First-principles data

| formula | space group | system | theory | remark | result | experimental value |
|---|---|---|---|---|---|---|
| ordered In0.5Ga0.5S | R3m | - | GW (G0W0@PBE) | - | calculated band gap 1.87 eV | - |
| Fe2Co3Pt3 | P-4m2 | +2.4% uniaxial strain along [001], other dimensions held | EAM (force field) | - | energy relative to the unstrained cell 5.121 meV/atom; uniaxial stress, positive in tension 5.538 GPa | - |
| GeSi2O6 | C222 | +0.5% uniaxial strain along [001] | LDA | - | mean electron mass 0.54 m_e | - |
| NaInS2 | R-3m | +2.4% biaxial strain in the (0001) plane | PET-OMat-S+D3(BJ) (machine-learned potential) | - | volume 21.2 Å³/atom | unstrained NaInS2 (R-3m): volume 20.76 Å³/atom (diffraction) |
| silica | Cc | -4.5% uniaxial strain along [100] | r2SCAN | - | mean electron mass 0.55 m_e | SiO2 (amorphous): electron mass 0.5 m_e (film, tunnelling effective mass, thermally grown thin oxide, Fowler-Nordheim tunnelling) |
| sulfur | P3121 | +2.4% biaxial strain in the (11-20) plane | PBE+D4 | - | lowest optical phonon at the zone centre (negative if imaginary) 140.7 cm⁻¹ | - |
| 19H-silicon carbide | - | +1% biaxial strain in the (10-10) plane | r2SCAN | - | volume 10.5 Å³/atom | unstrained SiC (P3m1): volume 10.34 Å³/atom (diffraction) |
| GeSi5C5Sn | R3 | - | PET-OMAD-S (machine-learned potential) | - | bulk modulus 167 GPa | - |
| orthorhombic perovskite barium titanate | - | - | LDA | - | volume 12.3 Å³/atom | volume 12.87 Å³/atom (diffraction) |
| VF2Cl | P4/mmm | - | PBE | - | net moment 0.50 μB/atom | - |
| cubic zirconium oxysulfide | - | - | PET-MAD-S 1.6 (machine-learned potential) | - | volume 15.6 Å³/atom | volume 15.40 Å³/atom (diffraction) |
| LiIn2 | P-3m1 | - | PBEsol+D3(BJ) | doubtful | density of states within about 0.2 eV of the Fermi level 0.292 states/eV per atom | - |